DFT results

Calculations on WMo3S6Se2 in Cm with PET-OMAD-S+D3(BJ) (machine-learned potential) yield a volume per atom of 16.9 Å³ per atom.

With r2SCAN+rVV10, we obtain for trigonal Se in P3221 (-1% biaxial strain in the (0001) plane) a volume per atom of 26.4 Å³ per atom. In experiments on unstrained Se (P3221), the volume is 27.10 Å³/atom (diffraction).

Calculations on monoclinic GeSi₃ in Cm, No. 8 (+2% [001] uniaxial strain) with MACE-MPA-0 (machine-learned potential) yield a volume per atom of 22.7 Å³ per atom.

With GFN1-xTB (tight binding), we obtain for TiMo2SnSe8 in C2/m (-2% uniaxial strain along [001]) (remark: doubtful: it relaxed to a cell whose proportions differ from the given one's by over 8%) a volume per atom of 21.1 Å³ per atom.